First-principles data

Calculations on monoclinic Pb2SO5 (C2/m) with DFT (PBEsol) yield a lowest optical-branch frequency at the BZ center (negative for an imaginary mode) of 35.94 cm⁻¹, a mean clamped-ion dielectric constant of 4.132 and a directionally averaged long-wavelength refractive index of 2.033. In the lab, it shows a refractive index of 1.99 (lanarkite, at 589 nm, single tabulated index).
With DFT (PBE), we obtain for cubic iridium monosilicide (P213) an average volume per atom of 13.6 Å3/atom. As measured, IrSi (Pnma) has a volume of 13.99 Å³/atom (diffraction).
Calculations on K3Re2OBr10 (I4/mmm) with DFT (PBEsol) yield an average volume per atom of 30.1 Å3/atom.
Calculations on tetragonal bismuth oxyselenide (I4/mmm) with HSE06@PBE yield a calculated band gap Eg of 1.20 eV.
With DFT (PBE), we obtain for rhombohedral AlB3N2P2 (R3m) (at 6 GPa) a hole conductivity effective mass (directional harmonic mean) of 0.408 m_0.
Calculations on cubic LaScAl2O6 (Fm-3m) with DFT (PBEsol) yield an E_form of -3.20 eV per atom.
Calculations on rhombohedral ordered Al0.5In0.5Sb (R3m) with DFT (PBE) (remark: doubtful: it includes the strain energy of another functional's geometry) yield a ΔE vs. P-4m2 order of 7.072 meV/atom.
Calculations on tetragonal ordered Sn0.2Si0.8C (I-4m2) (biaxial ε∥ = +1.5%, (001) plane) with GFN1-xTB (tight binding) yield an average volume per atom of 11.8 Å3/atom.
With MACE-MPA-0 (machine-learned potential), we obtain for BiTaO4 (Cmmm) an average volume per atom of 14.6 Å3/atom. When BiTaO4 (Pnna) is measured, the volume is 13.72 Å³/atom (diffraction).
Calculations on Pb2ZrTiO6 (Pmm2) (-2.25% biaxial strain in the (100) plane) with DFT (PBE) (remark: doubtful) yield an electron effective mass of 0.31 m_0.
With PET-OMat-S (machine-learned potential), we obtain for orthorhombic NbFeB (Fmmm) an E_form of -0.09 eV per atom.
Calculations on Eu3VB7 (Cmcm) with PBE+U yield an E_form of -0.09 eV per atom.
With DFT (PBEsol), we obtain for cubic barium titanate (Pm-3m) an E_form of -3.26 eV per atom. When BaTiO3 (P4mm) is measured, the formation enthalpy is -397.6 kcal/mol, or -3.448 eV/atom (298 K).
Calculations on 1T-platinum disulfide (P-3m1) (cell parameters taken from PtSe2) with DFT-LDA yield a calculated direct gap Eg,dir of 0.466 eV.
Calculations on MgZrH3 (Cmcm) with AM05 (remark: doubtful: it includes the strain energy of another functional's geometry) yield an E_form of -0.30 eV per atom.
With DFT (r2SCAN), we obtain for MoCo2Al (P4/mmm) (on the lattice of TiCo2Al) a total magnetic moment per atom of 0.75 μ_B/atom.
Calculations on trigonal HfSi3C2Ge2 (P3m1) with DFT (PBE) yield a D(E) averaged from about 0.4 eV below to about 0.4 eV above EF of 0.261 states/eV per atom.
Calculations on Nb3AsP2 (Cc) with PET-OMat-S (machine-learned potential) yield a bulk modulus of 175 GPa.
Calculations on W5MoN6 (P-6m2) (at 5 GPa) with DFT (PBE) yield an average volume per atom of 10.2 Å3/atom.
With DFT-LDA, we obtain for cubic ordered AgI0.75Cl0.25 (Pm-3m) a lowest optical-branch frequency at the BZ center (negative for an imaginary mode) of -27.75 cm⁻¹.
With DFT (PBE), we obtain for TiNbGe2 (Amm2) a density of states at the Fermi energy of 0.466 states/eV per atom and an average vF of 5.477 10⁵ m/s.
With DFT (PBE), we obtain for antiperovskite Mn3ZnC (Pm-3m) (spins ferromagnetic) a total magnetic moment per atom of 1.39 μ_B/atom. Measurements on Mn3ZnC (perovskite, Pm-3m) find a saturation moment per atom of 0.948 μB (ferromagnetic, per Mn atom).
Calculations on orthorhombic Cr2MoN3 (Immm) with DFT (r2SCAN) (remark: doubtful) yield a D(E) averaged from about 0.2 eV below to about 0.2 eV above EF of 0.280 states/eV per atom, a DOS spin polarization near EF of -8.29 % and a largest local magnetic moment (spin contribution) of 2.357 μ_B.
With DFT (PBE), we obtain for hcp zinc (ε_[0001] = -1%, uniaxial) a cell length a of 2.634 angstrom, a c-axis length of 5.066 angstrom, a ρ of 7.131 g cm⁻³, an average nearest-neighbor distance of 2.634 angstrom, a min. Zn–1NN distance of 2.634 angstrom and a largest Zn–ligand distance in the first coordination shell of 2.954 angstrom. As measured, unstrained Zn (P63/mmc) has a = 2.665, c = 4.947 Å (293 K). As measured, unstrained Zn (distorted hcp, P63/mmc) has a density of 7.14 g/cm³ (298 K).
With TPSS, we obtain for orthorhombic CuVTeSe (Pmm2) a D(E) averaged from about 0.2 eV below to about 0.2 eV above EF of 0.299 states/eV per atom, an average vF of 3.067 10⁵ m/s, a DOS spin polarization near EF of 99.86 % and a largest local magnetic moment (spin contribution) of 1.988 μ_B.
With DFT-LDA, we obtain for tetragonal RhNiCu (I4mm) a D(E) averaged from about 0.2 eV below to about 0.2 eV above EF of 1.628 states/eV per atom, an average vF of 2.238 10⁵ m/s and a largest local magnetic moment (spin contribution) of 0.000 μ_B.
Calculations on monoclinic Ta4NbMo3C4 (Pm) with DFT (r2SCAN) yield a cell length a of 4.821 angstrom, a b-axis length of 3.099 angstrom, a c-axis length of 10.73 angstrom, a ρ of 11.94 g cm⁻³, an average nearest-neighbor distance of 2.150 angstrom and a β (conventional cell) of 90.24 deg.
With GW (G0W0@PBE), we obtain for monoclinic Hg3S2Te (C2) (biaxial ε∥ = +2.4%, (100) plane) a calculated band gap Eg of 1.22 eV.
With PBE+D3(BJ), we obtain for 2H-tungsten diselenide (ε_[0001] = -4.5%, uniaxial) a lowest optical-branch frequency at the BZ center (negative for an imaginary mode) of 35.58 cm⁻¹, a mean clamped-ion dielectric constant of 14.26 and a directionally averaged long-wavelength refractive index of 3.777. Experiment gives unstrained WSe2 (P63/mmc) a refractive index of 4.5 (at 589 nm, only one index listed).
Calculations on stannite-type Cu2HgSiTe4 with DFT (r2SCAN) yield an average volume per atom of 28.0 Å3/atom.
With MACE-MPA-0 (machine-learned potential), we obtain for tetragonal AgAuSn (I4/mmm) (+3% uniaxial deformation along [110], cell otherwise fixed) an elastic strain energy of 5.455 meV/atom and a uniaxial tensile stress (negative in compression) of 2.597 GPa.
With TASK, we obtain for Cs2MnSe2 (Ibam) a largest local magnetic moment (spin contribution) of 4.446 μ_B.